compound & space group & case & method & remark & result & experimental value \\
\hline
ordered Si$_{0.5}$Ge$_{0.5}$(11$\bar{2}$0) & P3m1 & H-capped slab of thickness 4.0 Å & r2SCAN & - & calculated band gap 2.4 eV & Si0.5Ge0.5 (alloy, amorphous): optical gap 1.43 eV (film, hydrogenated a-Si,Ge:H, about 50 at.% Ge, magnetron sputtered, Tauc plot) \\
NbMoAs$_{4}$(100) & C2/m & t$_{film}$ = 8.4 Å & r2SCAN+rVV10 & - & work function 4.9 eV & - \\
NbO$_{2}$ & I4$_{1}$/a & - & PBE & - & volume 12 Å³ per atom & - \\
WMoSTe3 & P3m1 & under +2.4% of biaxial strain in the (0001) plane (on the ordered crystal's own axes) & PW91 & - & calculated gap between filled and empty levels 0.000 eV & - \\
PtPdSi & C2/m & - & optB88-vdW & doubtful: it includes the strain energy of another functional's geometry & energy of formation -0.5 eV per atom & - \\
Sr3As4 & Fdd2 & (010) surface, 8.9 Å film & HSE06@PBE & - & calculated band gap 1.2 eV & - \\
Ag$_{2}$CO$_{3}$ & P2$_{1}$/m & - & HSE06@PBE & - & calculated band gap 1.8 eV & band gap 2.36 eV (monoclinic, powder, UV-vis diffuse reflectance) \\
W2B & I4/mcm & neutral H interstitial, under -2% of biaxial strain in the (001) plane, 24-atom cell & WC & - & density of states within about 0.4 eV of the Fermi level 0.523 states/eV per atom & - \\
Hf$_{2}$Au & I4/mmm & substitutional niobium on the hafnium site (NbHf), 5.56% Nb doping & PBEsol & - & density of states within about 0.4 eV of the Fermi level 0.532 states/eV per atom & - \\
TiMoGe$_{2}$Si$_{2}$(110) & F222 & t$_{film}$ = 8.4 Å & LDA & - & work function 4.5 eV & - \\
HfPtS$_{2}$Se$_{2}$ & Pm & neutral platinum on the hafnium site (PtHf), 24 atoms per supercell & r2SCAN+D3(BJ) & - & calculated widest gap near the Fermi level 0.833 eV; calculated gap between filled and empty levels 0.833 eV & - \\
Ni(001) & Fm$\bar{3}$m & t$_{film}$ = 7.0 Å & PBEsol & - & net moment 0.7 μB per atom & - \\
Ta$_{3}$CN$_{2}$ & Ama2 & - & PBE & - & energy of formation -0.9 eV per atom & - \\
Zr$_{3}$Ni$_{3}$Sb$_{4}$ & I$\bar{4}$3d & neutral nickel vacancy (VNi), pure-element reservoirs, 40-atom supercell & PBEsol & - & defect formation energy 1.3 eV & - \\
ordered Sn$_{0.25}$Si$_{0.75}$O$_{2}$ & C2 & substitutional gallium on the silicon site (GaSi) (site 2 of 2), 1-in-6 replacement & PBEsol & - & calculated widest gap near the Fermi level 3.224 eV; calculated gap between filled and empty levels 0.000 eV & - \\
ilmenite-type MgSiO$_{3}$ & - & - & PBE & - & volume 9 Å³ per atom & volume 8.75 Å³/atom (diffraction) \\